{"formula": "trigonal ordered MoS0.75Se0.5Te0.75", "sg": "P3m1, #156", "case": "Te-site I (I_Te) (site 2 of 3), 1 out of 9", "xc": "PBE+D3(BJ)", "calculated E_LUMO − E_HOMO [eV]": 0.000}
{"formula": "Mg2CdZnO4", "sg": "Pm", "case": "under +0.8% of biaxial strain in the (001) plane (on the ordered crystal's own axes)", "xc": "PBE0@PBE", "calculated largest eigenvalue gap in the neighborhood of the Fermi level [eV]": 3.494, "calculated E_LUMO − E_HOMO [eV]": 3.494}
{"formula": "(11-20)-oriented rhombohedral CuInSTe surface", "sg": "R3m, #160", "case": "8.4 Å thick film", "xc": "vdW-DF-cx", "valence band maximum below the vacuum level [eV]": 4.92}
{"formula": "cubic PtS2", "sg": "Pa-3, #205", "xc": "DFT (PBEsol)", "ΔE_f [eV/atom]": -0.22, "expt.": "PtS2 (P-3m1): formation enthalpy -110.1 kJ/mol (298 K)"}
{"formula": "(110)-oriented orthorhombic SiCO4 surface", "sg": "C2221, #20", "case": "13.3 Å thick film", "xc": "DFT (PBEsol)", "valence band maximum below the vacuum level [eV]": 8.58}
{"formula": "TlBiS2", "sg": "R-3m", "xc": "DFT (PBE)", "remark": "doubtful: it includes the strain energy of another functional's geometry", "ΔE_f [eV/atom]": -0.40}
{"formula": "B-phase VO2", "xc": "DFT (PBEsol)", "calculated band gap E_g [eV]": 0.00, "expt.": "band gap 0.6 eV (give or take 0.1, in a phase that strain holds, at an unstated temperature, by infrared spectroscopy and ellipsometry, on a twinned crystal)"}
{"formula": "orthorhombic Ti2GeO6", "sg": "C222, #21", "xc": "revPBE", "remark": "doubtful: the cell and its end members may not have kept one structure", "TiO2–GeO2 mixing energy (P6222 endmembers as reference) [meV/atom]": -20.81}
{"formula": "(110)-oriented tetragonal Nb2Cr2CN surface", "sg": "P4mm, #99", "case": "8.6 Å thick film", "xc": "SevenNet-l3i5 (machine-learned potential)", "surface energy per unit area [J m-2]": 1.96}
{"formula": "monoclinic NbMoO4", "sg": "P21/c, #14", "xc": "DFT (PBE)", "ρ [g/cc]": 6.444, "nearest-neighbor distance averaged over all atoms [Å]": 2.046, "unit-cell edge length a [Å]": 5.085, "lattice constant b [Å]": 5.063, "lattice constant c [Å]": 5.063, "angle between the a and c axes of the conventional cell [degrees]": 90.86}
{"formula": "(11-20)-oriented hexagonal Na2LiSbO4 surface", "sg": "P-6m2, #187", "case": "9.0 Å thick film", "xc": "PBE+D3(BJ)", "remark": "doubtful: it includes the strain energy of another functional's geometry", "surface energy per unit area [J m-2]": 0.56}
{"formula": "W2MoGeSi5", "sg": "Cm", "case": "neutral Si-on-W antisite (next to 1 Ge and 9 Si), 27-atom cell, from the pure elements", "xc": "SevenNet-0 (machine-learned potential)", "energy of formation [eV]": 1.92}